Calculated properties

According to HSE06@PBE, B<sub>2</sub>NP(11-20) in No. 156 (7.2 Å thick film) has a calculated energy band gap of 1.8 eV.
According to PBE+D3, In<sub>3</sub>Al<sub>2</sub>GaN<sub>6</sub>(010) in No. 8 (14.9 Å thick film) has a calculated energy band gap of 0.8 eV.
At the GGA-PBE level, a (110) film of MgO (~14 Å thick, outermost Mg replaced by Ni) shows a calculated energy band gap of 0.0 eV.
At the HSE06 level, Pb<sub>2</sub>SSe(100) in No. 31 (4.3 Å thick film) shows a calculated energy band gap of 2.3 eV. As measured, bulk PbS0.5Se0.5 (alloy, Fm-3m) has a band gap of 0.33 eV (300 K).
At the LDA level, AlNbO<sub>4</sub> in No. 65 shows a calculated energy band gap of 1.4 eV.
According to HSE06@PBE, orthorhombic ZnCl<sub>2</sub>(100) (6.4 Å thick film) has a calculated energy band gap of 5.9 eV.
At the HSE06@PBE level, HfSiC<sub>2</sub>(10-10) in No. 186 (8.8 Å thick film) shows a calculated energy band gap of 1.2 eV.
At the HSE06@PBE level, InGaS<sub>3</sub>(10-10) in No. 155 (7.4 Å thick film) shows a calculated energy band gap of 2.4 eV. Experiment gives bulk InGaS3 (P61) a band gap of 2.73 eV (imaging spectroscopic ellipsometry).
According to GGA-PBEsol, L12 HfAl<sub>3</sub>(111) in No. 221 (11.7 Å thick film) has a calculated energy band gap of 0.0 eV. As measured, bulk HfAl3 (I4/mmm) has a band gap of 0 eV (metallic, no gap).
According to GGA-PBEsol, MnCo<sub>2</sub>(0001) in No. 164 (17.8 Å thick film) (remark: doubtful) has a calculated energy band gap of 0.0 eV.
At the rSCAN level, MgCdO<sub>2</sub> in No. 123 shows a calculated energy band gap of 1.0 eV.
According to r²SCAN, wurtzite MgSe(11-20) in No. 186 (4.2 Å thick film) has a calculated energy band gap of 3.7 eV. In experiments on bulk MgSe (zinc blende, F-43m), the band gap is 4.05 eV (300 K).